First-principles data

r²SCAN run on rhombohedral Zr3B4C (R-3m), (01-15) face finished: vacuum work function = 3.69 eV
r²SCAN run on tetragonal Sc2Rh3Bi2 (I4/mmm), (001) face (remark: on (001), O nearest to Bi, H to Rh) finished: energy barrier for dissociating gaseous H2O on the surface (r²SCAN) = 2.00 eV, r2SCAN H2O* dissociation barrier = 2.11 eV, r2SCAN transition-state energy for H2O dissociation = 2.00 eV, r2SCAN energy of H2O fragments coadsorbed on neighboring sites = 1.84 eV
r2SCAN+rVV10 run on trigonal Na2MnTeO6 (P-31c), neutral O-site vacancy finished: vacancy-induced Δμ_tot = 0.00 μB
r²SCAN run on monoclinic K3HgInTeS3 (P21/c), (010) face finished: surface energy σ = 0.25 J/m²
r²SCAN run on ScAlO3 (Pnma) finished: density ρ = 3.87 g/cm³, E_coh = 6.79 eV atom⁻¹ [measured: density = 4.28 g/cm³ (perovskite)]
r²SCAN run on triclinic Hf2ZrTa2FeOs6Ir3Al5 (P1), (101) face, no spin (remark: may be polar) finished: surface energy σ = 3.06 J/m²
HSE06 run on orthorhombic Bi2Se3 (Pnma) finished: calculated band gap = 1.35 eV [measured: Bi2Se3 (tetradymite, R-3m): band gap = 0.27 eV (298 K)]
r2SCAN+rVV10 run on tetragonal PbSnTe2 (P4/mmm) finished: shear modulus = 29 GPa, Young's modulus of elasticity = 73 GPa
r²SCAN run on orthorhombic LaCo3 (Pnma) finished: magnetic moment = 1.09 μB per atom
r²SCAN run on trigonal Ca8Sn2Te9 (P-3m1), (01-16) face finished: surface energy σ = 0.39 J/m²
r²SCAN run on orthorhombic magnesium silicon arsenide (MgSiAs2) (Pna21), (010) face finished: ionization potential = 5.49 eV
r2SCANh run on MnO2 (Pnma) finished: electronic band gap (r2SCANh hybrid meta-GGA) = 1.97 eV, Eg,dir − Eg (r2SCANh) = 0.01 eV [measured: MnO2 (P42/mnm): band gap = 0.26 eV (powder)]
HSE06 run on Ba2Sr2SnTe5 (C2) finished: magnetic moment = 0.00 μB per atom
r²SCAN run on orthorhombic La31SnO32Se8S16 (Pmm2) finished: density ρ = 5.61 g/cm³, ΔE vs. competing phases = 19 meV/atom, E_coh = 6.29 eV atom⁻¹
r2SCAN+rVV10 run on triclinic Cs2Pt(TeO3)Cl2 (P-1) finished: V/N = 24.7 Å³ per atom
r²SCAN run on cubic Ba3NTe (Pm-3m) finished: magnetic moment = 0.00 μB per atom
r²SCAN run on SiC (P-3m1) finished: compression modulus = 215 GPa [measured: SiC (cubic, F-43m): bulk modulus = 225 GPa]
r²SCAN run on triclinic Sr8Bi3SbO18 (P-1) finished: calculated band gap = 1.27 eV
vdW-DF3-opt2 run on monoclinic CuSbTe (C2/m) finished: enthalpy of formation = 0.06 eV atom⁻¹
r²SCAN run on RbSc4As3Te2 (R-3m) finished: density ρ = 4.91 g/cm³, ΔE vs. competing phases = 50 meV/atom, E_coh = 4.50 eV atom⁻¹, total DOS at the Fermi energy = 0.13 per eV per atom
r²SCAN run on BaZnSe2 (I-42d) finished: magnetic moment = 0.00 μB per atom
r²SCAN run on Ti3P-type Ta3Si finished: shear modulus = 96 GPa, Young's modulus of elasticity = 251 GPa
r²SCAN run on Zr4Al4C7 (P-3m1), rich: C finished: surface energy γ of the lowest-energy face in its most stable termination at the carbon-rich limit = 1.19 J/m², C-rich-limit work function ϕ of the energetically favoured termination of the easiest-to-form face = 4.30 eV
r²SCAN run on tetragonal niobium monoarsenide (NbAs) (I41md), (110) face finished: surface energy σ = 1.98 J/m²
r²SCAN run on tetragonal RhTiVO6 (P42nm), (110) face finished: ΔE_ads of undissociated CH4 at the r²SCAN level = -0.43 eV
PBE0 run on monoclinic GdAl23Si6O48 (Pm) (remark: the magnetic order is undecided) finished: magnetic moment = 0.09 μB per atom
HSE06 run on triclinic Li3SiSe4 (P-1) finished: calculated band gap = 2.98 eV
HSE06 with spin-orbit coupling run on cubic Ba3Bi4O12 (Im-3m) finished: calculated band gap = 0.00 eV
HSE06 run on rhombohedral Bi7SbSi6O24 (R3) finished: enthalpy of formation = -2.04 eV atom⁻¹
GGA-PBEsol run on AlB2-type magnesium diboride finished: magnetic moment = 0.00 μB per atom
r2SCAN+rVV10 run on cubic Th3Ni3As4 (I-43d) finished: magnetic moment = 0.00 μB per atom
r2SCAN+rVV10, against HSE06's band edges run on HfS3 (P21/m), P on S's site finished: energy separation between the deepest defect level and the nearest band edge = 0.96 eV, EC − ED = 0.96 eV, acceptor energy level EA measured from the top of the valence band = 1.25 eV, classical carrier capture barrier ΔEb = 0.87 eV, peak position of the acceptor luminescence band = 0.98 eV